Computed values

YVO4 in I41/amd; PBEsol; volume: 13.1 Å³ per atom [experimental value: volume = 13.28 Å³/atom (diffraction)]
InBNBi in Cm, No. 8; PBE+D3(BJ); volume: 18.9 Å³ per atom
YInN₂ in P4/nmm, No. 129, +1.5% biaxial strain in the (001) plane; PBE; volume: 14.2 Å³ per atom
WTi₂VS₈ in Cmm2, No. 35, +2.4% biaxial strain in the (001) plane; GFN1-xTB (tight binding) (remark: doubtful: it relaxed to a cell whose proportions differ from the given one's by over 8%); volume: 18.8 Å³ per atom
NbSi₂C₃ in P3m1, No. 156, -3.6% biaxial strain in the (11-20) plane; PBE; volume: 11.2 Å³ per atom
Ga₂AlAs₃ in P3m1, No. 156, +2.4% biaxial strain in the (0001) plane; PET-OMAD-S+D3(BJ) (machine-learned potential); volume: 22.9 Å³ per atom
Nb₃NiZn in I4mm, No. 107, +1.6% uniaxial strain along [100]; PBE; volume: 16.0 Å³ per atom
BiSbSeTe₂ in R3m, No. 160; LDA; volume: 30.3 Å³ per atom